At the PET-OMAD-S (machine-learned potential) level, intermetallic TiMo₂ [Fmmm, #69] shows an average volume per atom of 15.4 Å³ per atom. According to r²SCAN+rVV10, intermetallic YRhNi [Imma, #74] has an average volume per atom of 16.1 Å³ per atom. According to PET-OMat-S (machine-learned potential), NiPbF6 [R-3] has an average volume per atom of 14.6 Å³ per atom. Experiment gives it a volume of 13.71 Å³/atom (diffraction). According to MACE-MPA-0 (machine-learned potential), the potassium niobium bismuth oxide K₃Nb₂BiO₉ [P3̄m1, #164] has an average volume per atom of 14.1 Å³ per atom. According to HISS, K2CuF2Br2 [C2/m] has an average volume per atom of 22.8 Å³ per atom. According to PET-OMAD-S (machine-learned potential), the calcium fluoride CaF₂ [Pnma, #62] has an average volume per atom of 12.2 Å³ per atom. In experiments on CaF2 (Fm-3m), the volume is 13.59 Å³/atom (diffraction). According to r²SCAN, SrPdAs [I41md] has an average volume per atom of 23.4 Å³ per atom. According to HSE06, the indium aluminum arsenide InAl₅As₆ [C222, #21] has an average volume per atom of 23.8 Å³ per atom.